Computed values

crystal & space group & method & volume per atom [Å³/atom] & experiment \\
\hline
alpha-SnSe & No. 62 & rev-vdW-DF2 & 27.2 & SnSe (Fm-3m): volume = 27.27 Å³/atom (diffraction) \\
InGaO$_{2}$ & No. 155 & r²SCAN & 14.8 & - \\
TiWBe$_{2}$ & No. 225 & PBEsol & 11.9 & - \\
Ir7Ga8 & Pm-3m & r²SCAN & 14.4 & - \\
clinoenstatite (MgSiO$_{3}$) & No. 14 & r²SCAN & 10.4 & volume = 10.46 Å³/atom (diffraction) \\
Ba$_{7}$GdAlZrTi$_{6}$O$_{24}$ & No. 160 & r²SCAN & 12.9 & - \\
Ca$_{2}$CoFeO$_{5}$ & No. 46 & r²SCAN & 12.2 & Ca2CoFeO5 (Pbcm): volume = 12.24 Å³/atom (293 K, diffraction) \\
YbMg2N2 & P-3m1 & r²SCAN & 13.0 & - \\
ZnB4N4 & P-3m1 & r²SCAN & 10.5 & - \\
LiSbO$_{3}$ & No. 148 & rev-vdW-DF2 & 11.5 & LiSbO3 (Pnna): volume = 10.78 Å³/atom (diffraction) \\
Ti$_{5}$CuSb$_{3}$ & No. 193 & r²SCAN & 17.5 & - \\
InSe & R-3m & r²SCAN & 33.8 & - \\
CdZnSeS & No. 160 & r²SCAN & 24.0 & - \\
Ce$_{6}$VO$_{12}$ & No. 148 & r²SCAN & 14.6 & - \\
ScGa3O6 & Cm & r²SCAN & 11.1 & - \\
HgZn$_{2}$Be$_{2}$S$_{5}$ & No. 36 & r2SCAN+rVV10 & 18.1 & - \\
HgZn$_{2}$(SH)S$_{2}$Cl & No. 11 & HSE06+D3 & 20.4 & - \\
LuScPd & No. 12 & r²SCAN & 21.3 & - \\
NaZr2N2Cl2 & R-3m & r²SCAN & 17.2 & - \\
Mo$_{5}$Os$_{4}$Ir$_{15}$ & No. 187 & r²SCAN & 14.3 & - \\
Hf2Ta2Cu2Ge2Si4SeS & P4/nmm & r²SCAN & 15.8 & - \\
ThZnAsN & No. 166 & r2SCAN+rVV10 & 18.9 & - \\
VCo$_{3}$Cu & No. 166 & r²SCAN & 11.0 & - \\
IrSbTe & No. 198 & r2SCAN+rVV10 & 22.1 & - \\